When BiCu3S3 (P212121) is measured, the highest zone-centre phonon is 331 cm⁻¹ (film, Raman). We ran DFT-r2SCAN on BiCu3S3 [P212121] (remark: without LO-TO splitting) and found that its highest zone-center phonon is 346 cm-1. In the lab, Si (Fd-3m) shows a highest zone-centre phonon of 520 cm⁻¹ (Raman scattering). We ran optB86b-vdW on silicon (remark: without LO-TO splitting) and found that its highest zone-center phonon is 506 cm-1. When manganese(II) tungstate [P2/c] (on the r2SCAN+U structure) is calculated with HLE17, the theoretical least direct gap is 2.47 eV. Experimentally, PbTaSe2 (P-6m2) has a volume of 23.96 Å³/atom (diffraction). We ran OFR2 on PbTaSe2 [P-6m2] and found that its volume is 23.8 Å³/atom. When CaMgSi (Pnma) is measured, the band gap is 0.26 eV (photoemission). When calcium magnesium silicide [Pnma] is calculated with HSEsol, the theoretical band gap is 0.23 eV. When Bi3(TeO6)(BO3) [P63] is calculated with B3LYP, the theoretical band gap is 4.51 eV. When löllingite-type ruthenium diarsenide is calculated with r2SCAN+D4, the formation energy is -0.48 eV/atom. As measured, CdGa2S4 (I-4) has a = 5.577, c = 10.08 Å (defect chalcopyrite, 298 K). When defect chalcopyrite CdGa2S4 [I-4] is calculated with PBE+D3, the lattice constant a is 5.529 Å and the lattice constant c is 10.213 Å. Measurements on SiP (Cmc21) find a volume of 20.64 Å³/atom (293 K, diffraction). We ran rVV10 on o-silicon phosphide and found that its volume is 21.1 Å³/atom. We ran optB86b-vdW on C14 LaOs2 and found that its magnetic moment is 0.00 μB/atom. When rock-salt zirconium monocarbide [Fm-3m] is calculated with DFT-PBEsol, the theoretical band gap is 0.00 eV. In experiments on SrB4O7 (Pmn21), the volume is 8.42 Å³/atom (diffraction). We ran PBE0 on strontium tetraborate [Pmn21] and found that its volume is 8.4 Å³/atom. As measured, YNi2B2C (I4/mmm) has a = 3.533 Å (298 K). We ran HSE06+D3 on yttrium nickel borocarbide [I4/mmm] and found that its lattice constant a is 3.506 Å and its lattice constant c is 10.053 Å. When Pb2Nb2O3(SeO3)4 [C2/c] (on the r2SCAN structure) is calculated with G0W0@r2SCAN, the theoretical least direct gap is 4.64 eV. We ran B3LYP on LaVI5O16 [P21/c] and found that its lattice constant a is 7.728 Å, its lattice constant b is 18.422 Å, its lattice constant c is 12.898 Å and its cell angle β is 124.22 degrees. When RbSn2Br5 [I4/mcm] is calculated with DFT (LDA), the formation energy is -1.04 eV/atom. When Be3Al2Si6O18 (P6/mcc) is measured, a = 9.19, c = 9.19 Å (beryl). We ran RPBE on beryllium aluminum silicate [P6/mcc] and found that its lattice constant a is 9.373 Å and its lattice constant c is 9.323 Å. We ran revPBE on Ruddlesden-Popper Ba2ZrS4 and found that its volume is 28.8 Å³/atom. In the lab, LaIn3 (Pm-3m) shows a formation enthalpy of -0.5414 eV/atom (AuCu3 type, 298 K, DTA). When LaIn3 [Pm-3m] is calculated with LAK, the formation energy is -0.56 eV/atom. Measurements on RuAl (Pm-3m) find a = 2.992 Å (quoted from Fleischer et al.). When B2 ruthenium aluminide is calculated with DFT-r2SCAN, the lattice constant a is 2.981 Å. When filled skutterudite CeOs4P12 is calculated with BLYP, the formation energy is -0.52 eV/atom. In the lab, CrSb2 (I4/mcm) shows a saturation moment per atom of 0.4 μB (saturation moment). We ran DFT-HSE06 on marcasite chromium diantimonide (remark: in its own antiferromagnetic order) and found that its magnetic moment is 0.00 μB/atom. As measured, CdTe (F-43m) has a band gap of 1.4 eV (298 K, direct). When cadmium telluride (on the r2SCAN+rVV10 structure) is calculated with G0W0@PBE, the theoretical band gap is 1.48 eV. Measurements on FeSe2 (Pnnm) find a = 4.8, b = 5.782, c = 3.583 Å (diffraction, on the paper's own axes). When marcasite-type iron diselenide [Pnnm] is calculated with HSE06+D3, the lattice constant a is 4.692 Å, the lattice constant b is 5.698 Å and the lattice constant c is 3.552 Å.